Computed values

## YCI, sheet, -1.2% biaxial strain in its plane
GGA-PBE results
average DOS within approximately ±0.2 eV of the Fermi level: 0.303 states/eV per atom
energy difference ΔE with respect to the unstrained lattice: 2.143 meV atom⁻¹
average in-plane stress (tensile positive): -1.137 N/m

## Ta2CuAl [No. 47]
revTPSS results
remark: doubtful
mean Fermi speed: 3.747 10⁵ m/s

## CsCu2Br3 [No. 63], pressure: 1 GPa
GGA-PBEsol results
volume per atom: 26.1 Å3/atom
measured: CsCu2Br3 (Cmcm) at ambient pressure: volume = 29.52 Å³/atom (diffraction)

## Eu2CrMnBi4 [Imm2]
GGA-PBE results
unit cell dimension a: 4.532 Å
cell parameter along the b axis: 4.555 Å
lattice parameter c: 21.76 Å
volumetric mass density: 9.219 g/cm^3
⟨d_NN⟩: 3.075 Å

## B1 hafnium monocarbide
GGA-PBE results
compression modulus: 241 GPa
measured: bulk modulus = 242 GPa (B1 NaCl, 298 K)

## magnesium cyanamide [No. 166]
GGA-PBE results
min. optical phonon freq. at Γ (imag. as negative): 249.7 cm^-1
average electronic part of the relative permittivity: 3.320
directionally averaged long-wavelength refractive index: 1.822
birefringence (n_e − n_o): 0.544

## MoTaS2Se2 [No. 187]
GGA-PBE results
remark: doubtful: it includes the strain energy of another functional's geometry
formation enthalpy: -0.86 eV/atom

## Ni2Cu3Al2 [No. 160], (0001)-plane biaxial strain: -3%, cell clamped out of plane
PET-OMat-S (machine-learned potential) results
energy difference ΔE with respect to the unstrained lattice: 22.70 meV atom⁻¹
average in-plane normal stress (+ tensile, − compressive): -10.68 GPa

## hexagonal close-packed tin
SevenNet-0 (machine-learned potential) results
compression modulus: 48 GPa
measured: Sn (I41/amd): bulk modulus = 58.2 GPa (cast)

## ordered MoS0.5Se1.5 [No. 44]
LDA results
CBM effective mass: 0.54 mₑ

## ordered Sn0.5Si0.5O2 [No. 119]
GGA-PBE results
remark: without LO-TO splitting
highest Γ-point phonon frequency: 807 cm^-1

## InAgSe [No. 123]
WC results
calculated electronic band gap: 0.00 eV

## W3VSe6Te2 [No. 25]
PBE+D3(BJ) results
remark: doubtful
average DOS within approximately ±0.4 eV of the Fermi level: 0.310 states/eV per atom

## Sr2HfSnN4 [No. 12]
SevenNet-l3i5 (machine-learned potential) results
remark: without LO-TO splitting
highest Γ-point phonon frequency: 563 cm^-1

## ordered Si0.5Sn0.5 [No. 119]
r²SCAN results
remark: doubtful: it includes the strain energy of another functional's geometry
formation enthalpy: 0.47 eV/atom

## MoCo2 [No. 227]
GGA-PBEsol results
total magnetic moment per atom: 0.38 μB/atom